Calculated properties

compound & symmetry & case & method & remark & result & measured \\
\hline
monoclinic SnMg$_2$SiN$_4$ & C2 & (001) biaxial strain, ε = +3.6% & DFT (PBE) & - & electron effective mass 0.23 m_e & - \\
trigonal Ga$_3$PAs$_2$ & P3m1 & - & DFT (PBE) & - & computed bandgap 0.48 eV & - \\
orthorhombic InAlN$_2$ & Pmma & - & HSE06@PBE & - & computed lowest direct bandgap 1.659 eV & Al0.5In0.5N (alloy, wurtzite, P63mc): optical gap = 2.56 eV (film, sputtered on sapphire, degenerate n-type 10^20-10^21 cm-3, Burstein-Moss shifted) \\
orthorhombic VZrTi$_2$Si$_4$ & Pmmm & - & DFT (PBEsol) & - & enthalpy of formation -0.53 eV/atom & - \\
rhombohedral Sr$_2$NCl & R$\bar{3}$m & (0001) biaxial strain, ε = +2% & DFT (PBEsol) & without LO-TO splitting & maximum zone-center phonon frequency (no LO-TO splitting) 368 cm^-1 & - \\
trigonal ZnPbSSe & P3m1 & - & PET-OMat-S (machine-learned potential) & - & enthalpy of formation -0.52 eV/atom & - \\
orthorhombic GeZrO$_4$ & Cmmm & uniaxially strained by +2% along [010] & PET-MAD-S 1.6 (machine-learned potential) & - & volume 11.3 Å3/atom & unstrained GeZrO4 (I41/a): volume = 10.41 Å³/atom (diffraction) \\
tetragonal B$_2$S$_2$Te & I4$_1$md & at a pressure of 3 GPa & DFT (PBE) & - & volume 16.4 Å3/atom & - \\